Calculated properties

Crystal; Symmetry; Case; Theory; Remark; Result; experimental value
CuCo6Ti5; Immm, #71; +1.5% uniaxial strain along [001]; PBEsol; -; atomic volume 12.2 Å³ per atom; -
SnGe4Te5; Cm, #8; +2% uniaxial strain along [100], other dimensions held; PBEsol; doubtful; me* 0.21 m_e; -
Mo7Ta; Immm, #71; -; HSE06; -; atomic volume 15.7 Å³ per atom; -
Fe2Ti2Zr2As3; Imm2, #44; -; r²SCAN; -; atomic volume 16.0 Å³ per atom; -
Pb5Se5Te; C2/m, #12; -; MACE-MPA-0 (machine-learned potential); -; lowest zone-center optical phonon frequency (negative if imaginary) -27.37 cm-1; -
SnMn2; P-62m, #189; spins alternating (0001) planes; r²SCAN; -; "N(E) within ~0.2 eV of EF 0.480 states/eV per atom; spin polarisation near the Fermi level 21.50 %; max. atomic spin moment ms 3.591 μ_B"; -
Ag2Au4Ca; I4/mmm, #139; -; r²SCAN; -; atomic volume 19.6 Å³ per atom; -
Sn2TiWTe8; C2/m, #12; -; r²SCAN; -; atomic volume 32.1 Å³ per atom; -
C5As4; R3c, #161; -; r²SCAN+rVV10; -; "unit-cell edge length a 10.01 Å; lattice parameter c 13.78 Å; density 2.997 g/cm^3; mean nearest-neighbor separation 1.566 Å; minimum first-shell coordination distance d_min of As 1.669 Å; longest center-to-vertex distance in the As coordination polyhedron 1.670 Å"; -
HfWSiGe3; C2, #5; -; PET-OMat-S (machine-learned potential); without LO-TO splitting; highest Γ-point phonon frequency 295 cm-1; -
PbZn2O3; Immm; at 2.5 GPa; PBEsol; -; atomic volume 12.2 Å³ per atom; -
cubic perovskite lanthanum iron oxide; -; -; HSE06; doubtful: it includes the strain energy of another functional's geometry; ΔHf -2.60 eV per atom; LaFeO3 (Pnma): formation enthalpy -1351 kJ/mol, or -2.801 eV/atom (compiled experimental thermochemistry)